NiCu [R-3m]
functional: PBE
average volume per atom: 11 Å^3/atom

α-NiS [P63/mmc], +2.4% biaxial strain in the (0001) plane
functional: PBE
DOS near E_F (about ±0.2 eV): 0.716 states/eV per atom
Fermi-surface average of v_F: 3.487 10⁵ m/s
ΔE vs. the undeformed cell: 10.51 meV/atom
average in-plane stress (tensile positive): 5.147 GPa

TaMo3S5Te3 [Pm]
functional: PBE+D3(BJ)
lattice parameter along the a axis: 5.734 Å
unit-cell edge length b: 3.214 Å
lattice constant c: 13.04 Å
density: 6.992 g/cc
average nearest-neighbor distance: 2.495 Å
conventional unit cell angle β: 90.32 deg

TaSnSe4, sheet
functional: PBE
lattice parameter along the a axis: 3.685 Å
unit-cell edge length b: 6.813 Å
average nearest-neighbor distance: 2.633 Å
distance between the outermost atomic planes: 3.130 Å
minimum first-shell coordination distance d_min of Se: 2.595 Å
longest Se bond length in the first coordination shell: 2.816 Å

Al4SbAs3 [P-43m, no. 215]
functional: PBE
density: 3.763 g/cc
average nearest-neighbor distance: 2.521 Å
lattice parameter along the a axis: 5.853 Å
average distance from the Al site to its 4 nearest neighbors: 2.536 Å

NiO, ultrathin sheet, uniaxial strain of +2.4% in the sheet plane, transverse to the shortest primitive vector, no Poisson relaxation
functional: RPBE
magnetic moment: 0.7 μB/atom

Li2TaNbO6 [C2/c]
functional: PBEsol
relative energy vs. C2 ordering: -0.183 meV/atom

SiGe7 [Pmm2, no. 25], (100)-plane biaxial strain: +2%, cell clamped out of plane
functional: PBE
average nearest-neighbor distance: 2.498 Å
minimum first-shell coordination distance d_min of Ge: 2.477 Å
longest Ge bond length in the first coordination shell: 2.542 Å

B2 FeRh
functional: optB88-vdW
average volume per atom: 14 Å^3/atom
observed: volume 13.41 Å³/atom (diffraction)

Cd2Zn6S6TeSe [Pm, no. 6], biaxial ε_∥ = +3%, (100) plane
functional: LDA
electron effective mass m*: 0.10 m_0

FeNi2 [Cmmm, no. 65]
functional: PBE
lattice parameter along the a axis: 3.535 Å
unit-cell edge length b: 10.67 Å
lattice constant c: 3.558 Å
density: 8.576 g/cc
average nearest-neighbor distance: 2.500 Å
minimum first-shell coordination distance d_min of Fe: 2.497 Å
observed: FeNi2 (awaruite, Pm-3m): density 8.1 g/cm³ (natural mineral, specific gravity, minor Co, S and SiO2)

wurtzite MgTe [P63mc], -4.5% biaxial strain in the (0001) plane, other dimensions held
functional: HSE06@PBE
computed band gap: 3.6 eV
observed: unstrained MgTe (β, wurtzite, P63mc): band gap 3.49 eV (direct)

Li3PS2Se2 [Fmm2], -4.5% uniaxial strain along [001]
functional: PBEsol
electron effective mass m*: 0.60 m_0

γ-Li3AsO4 [Pnma]
functional: PBE
longest As bond length in the first coordination shell: 1.730 Å

In3Al3B2N8 [P3m1, no. 156]
functional: RPBE
remark: doubtful: the gap is so narrow that the bands may be crossed or inverted
computed minimum direct band gap: 0.118 eV

27R-SiC [R3m, no. 160], biaxial ε_∥ = +2.4%, (0001) plane
functional: PBEsol
electron effective mass m*: 0.38 m_0
observed: unstrained SiC (α, P63mc): electron mass 0.6 m_e (averaged effective mass)

PtFe3 [P4/mmm]
functional: PBEsol
remark: doubtful
Fermi-surface average of v_F: 2.543 10⁵ m/s

HfZr2GeO8 [Pmm2, no. 25]
functional: r2SCAN+rVV10
computed minimum direct band gap: 1.611 eV

CuPt-ordered In2PAs [R3m, no. 160], (0001)-plane biaxial strain: +2%, cell clamped out of plane
functional: PBE
lowest zone-center optical phonon frequency (negative if imaginary): 47.48 cm-1

VGeSi [Fdd2, no. 43]
functional: r2SCAN
DOS near E_F (about ±0.2 eV): 0.516 states/eV per atom

Au2In [P6_3/mmc, no. 194]
functional: PET-MAD-S 1.6 (machine-learned potential)
formation energy per atom: -0.1 eV atom⁻¹

WSi3C4 [P3m1]
functional: r2SCAN
formation energy per atom: 0.0 eV atom⁻¹

Cu2CrOF4 [Cmcm, no. 63]
functional: PBE+U
lattice parameter along the a axis: 4.070 Å
unit-cell edge length b: 10.54 Å
lattice constant c: 9.889 Å

NbAs [I4_1md, no. 109], biaxial ε_∥ = -1%, (110) plane
functional: LDA
average volume per atom: 17 Å^3/atom
observed: unstrained NbAs (I41md): volume 17.39 Å³/atom (diffraction)